r2SCAN meta-GGA gives MnGe4Se5 [I4, no. 79] (remark: not the ground state) a cell volume per atom of 22.5 Å³ per atom.
r2SCAN meta-GGA predicts that Tl2PdF3Cl [Amm2, no. 38] has a cell volume per atom of 21.8 Å³ per atom.
In experiments on MnSe2 (Pa-3), the volume is 22.02 Å³/atom (diffraction). DFT-LDA predicts that MnSe2 (manganese selenide) [P-3m1, no. 164] (spin-parallel state) has a cell volume per atom of 18.5 Å³ per atom.
optB88-vdW gives Sc2S2Se [R-3m] a cell volume per atom of 22.4 Å³ per atom.
r2SCAN meta-GGA predicts that the Y-Sc-Pd-Cu compound YSc3Pd8Cu4 [Immm, no. 71] (+0.75% uniaxial deformation along [001]) has a cell volume per atom of 15.7 Å³ per atom.
GFN1-xTB (tight binding) gives InAl4P4Sb [Imm2, no. 44] a cell volume per atom of 23.2 Å³ per atom.
r2SCAN meta-GGA predicts that TiMnIrPt [Pmmm] (remark: doubtful) has a cell volume per atom of 14.6 Å³ per atom.
rVV10 gives GeMnSe4 [C2/m, no. 12] a cell volume per atom of 22.0 Å³ per atom.
WC gives CaLa2MnO6 [R-3] a cell volume per atom of 12.8 Å³ per atom.
DFT (PBEsol) predicts that LiLuS2 [R-3m] (-3% biaxial strain in the (0001) plane) has a cell volume per atom of 17.9 Å³ per atom.
DFT (PBEsol) predicts that Lu3O4Br [P4/mmm, no. 123] has a cell volume per atom of 16.0 Å³ per atom.
DFT (PBEsol) gives CaCu2O3 (calcium copper oxide) [Pmmn, no. 59] (+1% biaxial strain parallel to (001)) a cell volume per atom of 12.2 Å³ per atom.
PET-OMat-S (machine-learned potential) predicts that SnCd2STe2 [P-3m1, no. 164] has a cell volume per atom of 27.2 Å³ per atom.
PET-OMat-S (machine-learned potential) gives Mn2IrCo2PdGa2 [P-4m2, no. 115] (+1.2% biaxial strain parallel to (001)) a cell volume per atom of 13.3 Å³ per atom.
r2SCAN meta-GGA predicts that Al5P2AsSb2 [R3m, no. 160] (R3m site ordering, fraction of unlike pairs = 29%) has a cell volume per atom of 24.4 Å³ per atom.
Experimentally, As (R-3m) has a volume of 21.30 Å³/atom (4 K, diffraction). r²SCAN+D3(BJ) predicts that As [Pm-3m] (remark: doubtful) has a cell volume per atom of 19.3 Å³ per atom.
As measured, FeSi2 (P4/mmm) has a volume of 12.47 Å³/atom (diffraction). DFT-LDA gives CaF2-type FeSi2 a cell volume per atom of 12.5 Å³ per atom.
PET-MAD-S 1.6 (machine-learned potential) predicts that ordered PbSe0.5S1.5 [Pma2, no. 28] has a cell volume per atom of 24.8 Å³ per atom.
Measurements on unstrained GaAs (F-43m) find a volume of 22.59 Å³/atom (diffraction). PBEsol+D3 gives SC16 GaAs (+2.4% biaxial strain parallel to (001)) a cell volume per atom of 21.3 Å³ per atom.
LDA+U gives Cs2RbCrF6 (cesium rubidium chromium fluoride) [Fm-3m, no. 225] a cell volume per atom of 17.8 Å³ per atom.
DFT (PBEsol) gives Si3Mo2C2N3 [R3m, no. 160] (pressurized to 16 GPa) a cell volume per atom of 8.3 Å³ per atom.
PET-OMat-S (machine-learned potential) gives PbCdTeSe [P4/mmm, no. 123] a cell volume per atom of 30.0 Å³ per atom.
DFT (PBEsol) gives B4SbAs3 [P-43m, no. 215] a cell volume per atom of 14.7 Å³ per atom.
rev-vdW-DF2 predicts that Hf2PtS2Se4 [Cm] has a cell volume per atom of 23.0 Å³ per atom.